Pd4Ir2Ge2Si (Pm) was studied in DFT-r2SCAN, where its density of states within about 0.2 eV of the Fermi level equals 0.394 states/eV per atom.
Sn5Ge2Si3 (R3m) (-1.5% uniaxial strain along [0001]) was studied in PBEsol+SOC (remark: doubtful), where its density of states within about 0.2 eV of the Fermi level equals 0.108 states/eV per atom.
Within PET-MAD-S 1.6+D3(BJ) (machine-learned potential), HgCdTe2 (P3m1) (+1% biaxial strain in the (0001) plane) (remark: without LO-TO splitting) is found to have a highest zone-center phonon of 145 cm⁻¹.
Within HSE06@PBE, K2NiF4-type MgK2F4 is found to have a calculated smallest direct gap of 9.045 eV.
Pb3SSe2 (C2/m) (+3.6% biaxial strain in the (001) plane, other dimensions held) was studied in r2SCAN+rVV10, where its calculated band gap equals 0.58 eV.
Laves phase Bi2K was studied in rSCAN (remark: doubtful), where its density of states within about 0.2 eV of the Fermi level equals 0.607 states/eV per atom.
ScGa3O6 (R32) was studied in r2SCAN+D3(BJ), where its electron effective mass equals 0.31 electron masses.
Within DFT-PBEsol, Ti2HfSr3O9 (Cmmm) is found to have a volume of 12.5 Å³ per atom.
Within DFT-PBE, CoNi2GeAl2 (P4mm) (+2.4% uniaxial strain along [110]) is found to have a density of states within about 0.2 eV of the Fermi level of 0.532 states/eV per atom, a spin polarisation near the Fermi level of -12.40 %, a largest spin moment on one atom of 0.640 μB, an energy relative to the unstrained cell of 3.415 meV/atom and a uniaxial stress, positive in tension of 3.613 GPa.
Sn3SiO8 (Pmmm) (-2% biaxial strain in the (010) plane) was studied in AM05, where its hole mass (harmonic mean over directions) equals 1.740 m_e.
Experiment gives LiNbO3 (R3c) an optical gap of 3.9 eV (single crystal, 298 K, approximate, absorption edge near 320 nm, undoped, unreduced). Within r2SCAN+rVV10, LiNbO3 (C2/m) (-0.5% uniaxial strain along [010]) is found to have a calculated band gap of 3.95 eV.
Within DFT-r2SCAN, PdNi (P-6m2) is found to have a volume of 13.1 Å³ per atom.
Within rVV10, Mo3WTe8 (P-6m2) (-2% uniaxial strain along [11-20]) is found to have an energy relative to the unstrained cell of 3.736 meV/atom and a uniaxial stress, positive in tension of -2.304 GPa.
In the lab, Cu (Fm-3m) shows a bulk modulus of 137 GPa. Within EAM (force field), fcc Cu is found to have a bulk modulus of 138 GPa.
Nb2Ta2TiN5 (C2/m) (-1% biaxial strain in the (001) plane) was studied in DFT-PBE, where its longest distance from N to its first shell of neighbours equals 2.301 Å and its strain normal to the (001) plane equals 0.776 %.
FeAgC2O6 (R-3) was studied in DFT-PBE (remark: not the ground state), where its lowest optical phonon at the zone centre (negative if imaginary) equals 92.34 cm⁻¹.